Simulation summary

MgTi$_{2}$O$_{4}$ (Cmcm), -3% biaxial strain in the (001) plane | GFN1-xTB (tight binding) | average volume per atom 8 A^3/atom
Zr$_{8}$W (I4/mmm), +0.5% biaxial strain in the (001) plane | PET-MAD-S 1.6 (machine-learned potential) | average volume per atom 22 A^3/atom
C$_{2}$H$_{4}$N$_{4}$ (P2$_{1}$/c), at 1.5 GPa | r2SCAN+D3(BJ) | average volume per atom 9 A^3/atom [observed: C2H4N4 (P21/c) at ambient pressure: volume 10.71 Å³/atom (200 K, diffraction)]
Ba$_{2}$MnP$_{2}$O$_{8}$ (C2/m), -0.8% biaxial strain in the (001) plane | HISS | average volume per atom 16 A^3/atom [observed: unstrained Ba2MnP2O8 (P21/c): volume 14.89 Å³/atom (diffraction)]
V$_{6}$GaRh (Pm$\bar{3}$) | PBEsol | average volume per atom 13 A^3/atom
Mo$_{3}$Rh$_{2}$Cu$_{3}$ (R32) | HSE06 | average volume per atom 14 A^3/atom
Ag$_{2}$CuAl$_{2}$ (I4/mmm) | r2SCAN | average volume per atom 15 A^3/atom
Rb4Te3Se (Pm) | PET-OMAD-S+D3(BJ) (machine-learned potential) | average volume per atom 33 A^3/atom
C3H6N8 (P-1), at 2 GPa | PET-OMAD-S+D3(BJ) (machine-learned potential) | average volume per atom 8 A^3/atom [observed: C3H6N8 (P-1) at ambient pressure: volume 8.57 Å³/atom (150 K, diffraction)]
VFe$_{3}$ (I4/mmm) | r2SCAN (remark: doubtful) | average volume per atom 12 A^3/atom
CuGeNS (R3m) | LDA | average volume per atom 19 A^3/atom
Sn5Se4 (I4/m) | SevenNet-0 (machine-learned potential) | average volume per atom 30 A^3/atom